Calculated properties

According to r²SCAN, rhombohedral Al<sub>3</sub>B<sub>4</sub>O<sub>12</sub>Sn (space group R32) (remark: may be too low, without LO-TO splitting) has a highest phonon frequency of 1437 cm-1.
According to r²SCAN, monoclinic Ca<sub>2</sub>HfO<sub>6</sub>Sn (space group P2<sub>1</sub>/c) has a highest phonon frequency of 766 cm-1, a mean phonon frequency of 332 cm-1, a Debye temperature of the mean phonon frequency of 636 K, a widest phonon gap of 92 cm-1, a zero point energy of 61.7 meV/atom and an isochoric specific heat at 298 K of 0.417 J/(g K).
According to r²SCAN, orthorhombic CrMg<sub>2</sub>N<sub>4</sub>Sr (space group Pmn2<sub>1</sub>) has a highest phonon frequency of 912 cm-1, a highest longitudinal phonon frequency at gamma of 912 cm-1, a mean phonon frequency of 400 cm-1, a Debye temperature of the mean phonon frequency of 767 K, a widest phonon gap of 110 cm-1 and a zero point energy of 74.4 meV/atom.
At the r²SCAN+U level, monoclinic CoNi<sub>2</sub>O<sub>8</sub>P<sub>2</sub> (space group P2<sub>1</sub>) shows a highest phonon frequency of 1150 cm-1, a highest longitudinal phonon frequency at gamma of 1150 cm-1, a mean phonon frequency of 468 cm-1, a Debye temperature of the mean phonon frequency of 898 K, a widest phonon gap of 216 cm-1 and a zero point energy of 87.1 meV/atom.
At the r²SCAN level, B2 RhSc shows a highest phonon frequency of 330 cm-1, a mean phonon frequency of 178 cm-1, a Debye temperature of the mean phonon frequency of 342 K, a widest phonon gap of 0 cm-1, a zero point energy of 33.1 meV/atom and an isochoric specific heat at 298 K of 0.315 J/(g K). As measured, it has a Debye temperature of 409 K (CsCl type, calorimetric, extrapolated to 0 K).
According to r²SCAN+rVV10, orthorhombic BaKPS<sub>4</sub> (space group Pnma) has a highest phonon frequency of 590 cm-1, a highest longitudinal phonon frequency at gamma of 590 cm-1, a mean phonon frequency of 213 cm-1, a Debye temperature of the mean phonon frequency of 408 K, a widest phonon gap of 122 cm-1 and a zero point energy of 39.6 meV/atom.
According to r²SCAN, Zr5ZnSb3 (space group P63/mcm) has a highest phonon frequency of 260 cm-1, a mean phonon frequency of 155 cm-1, a Debye temperature of the mean phonon frequency of 296 K, a widest phonon gap of 0 cm-1, a zero point energy of 28.7 meV/atom and an isochoric specific heat at 298 K of 0.241 J/(g K).
According to r²SCAN, NbP (space group I41md) (remark: may be too low, without LO-TO splitting) has a highest phonon frequency of 414 cm-1.
At the r²SCAN level, ZnNi(CN)4 (space group P42/mcm) shows a highest phonon frequency of 2275 cm-1.
At the r²SCAN level, monoclinic BS<sub>3</sub>Tl (space group P2<sub>1</sub>/c) shows a highest phonon frequency of 750 cm-1, a highest longitudinal phonon frequency at gamma of 749 cm-1, a mean phonon frequency of 289 cm-1, a Debye temperature of the mean phonon frequency of 554 K, a widest phonon gap of 99 cm-1 and a zero point energy of 53.7 meV/atom.
At the r²SCAN+U level, monoclinic FeO<sub>6</sub>PtSr<sub>2</sub> (space group P2<sub>1</sub>/c) (remark: may be too low, without LO-TO splitting) shows a highest phonon frequency of 737 cm-1.
According to r²SCAN+U, CaMn2F6 (space group P42/mnm) has a highest phonon frequency of 493 cm-1, a highest longitudinal phonon frequency at gamma of 493 cm-1, a mean phonon frequency of 240 cm-1, a Debye temperature of the mean phonon frequency of 461 K, a widest phonon gap of 0 cm-1 and a zero point energy of 44.7 meV/atom.
According to r²SCAN, K2CdPb (space group Cmcm) (remark: may be too low, without LO-TO splitting) has a highest phonon frequency of 165 cm-1.
According to r²SCAN, hexagonal LaMgPd (space group P-62m) has a highest phonon frequency of 264 cm-1, a mean phonon frequency of 123 cm-1, a Debye temperature of the mean phonon frequency of 236 K, a widest phonon gap of 73 cm-1, a zero point energy of 22.9 meV/atom and an isochoric specific heat at 298 K of 0.267 J/(g K).
According to r²SCAN, cubic GeMn<sub>4</sub>Se<sub>8</sub> (space group F-43m) has a highest phonon frequency of 252 cm-1, a mean phonon frequency of 142 cm-1, a Debye temperature of the mean phonon frequency of 273 K, a widest phonon gap of 20 cm-1, a zero point energy of 26.4 meV/atom and an isochoric specific heat at 298 K of 0.335 J/(g K).
According to r²SCAN, orthorhombic NTi<sub>3</sub>Zn (space group Cmcm) has a highest phonon frequency of 613 cm-1, a mean phonon frequency of 289 cm-1, a Debye temperature of the mean phonon frequency of 555 K, a widest phonon gap of 164 cm-1, a zero point energy of 53.8 meV/atom and an isochoric specific heat at 298 K of 0.467 J/(g K).
At the r²SCAN level, monoclinic strontium thiocyanate (space group C2/c) shows a highest phonon frequency of 2133 cm-1, a highest longitudinal phonon frequency at gamma of 2133 cm-1, a mean phonon frequency of 455 cm-1, a Debye temperature of the mean phonon frequency of 873 K, a widest phonon gap of 1269 cm-1 and a zero point energy of 84.6 meV/atom.
At the r²SCAN level, rhombohedral CaFGe (space group R-3m) shows a highest phonon frequency of 411 cm-1, a highest longitudinal phonon frequency at gamma of 410 cm-1, a mean phonon frequency of 197 cm-1, a Debye temperature of the mean phonon frequency of 378 K, a widest phonon gap of 0 cm-1 and a zero point energy of 36.6 meV/atom.
At the r²SCAN level, triclinic AsBaF<sub>5</sub> (space group P-1) shows a highest phonon frequency of 644 cm-1, a highest longitudinal phonon frequency at gamma of 641 cm-1, a mean phonon frequency of 232 cm-1, a Debye temperature of the mean phonon frequency of 446 K, a widest phonon gap of 115 cm-1 and a zero point energy of 43.2 meV/atom.
According to r²SCAN+rVV10, K3TaS4 (space group Pnma) has a highest phonon frequency of 455 cm-1, a highest longitudinal phonon frequency at gamma of 455 cm-1, a mean phonon frequency of 168 cm-1, a Debye temperature of the mean phonon frequency of 323 K, a widest phonon gap of 214 cm-1 and a zero point energy of 31.3 meV/atom.
At the r²SCAN+U level, NaMnF4 (space group P21/c) shows a highest phonon frequency of 693 cm-1, a highest longitudinal phonon frequency at gamma of 692 cm-1, a mean phonon frequency of 276 cm-1, a Debye temperature of the mean phonon frequency of 530 K, a widest phonon gap of 54 cm-1 and a zero point energy of 51.4 meV/atom.
At the r²SCAN level, monoclinic CsO<sub>8</sub>P<sub>2</sub>Ta (space group C2/m) shows a highest phonon frequency of 1291 cm-1.
According to r²SCAN+rVV10, orthorhombic palladium diselenide (remark: may be too low, without LO-TO splitting) has a highest phonon frequency of 271 cm-1.
According to r²SCAN+U, perovskite rubidium manganese fluoride has a highest phonon frequency of 487 cm-1, a highest longitudinal phonon frequency at gamma of 460 cm-1, a mean phonon frequency of 197 cm-1, a Debye temperature of the mean phonon frequency of 378 K, a widest phonon gap of 33 cm-1 and a zero point energy of 36.6 meV/atom. When it is measured, the Debye temperature is 386 K (single crystal, from elastic constants, from single-crystal elastic constants).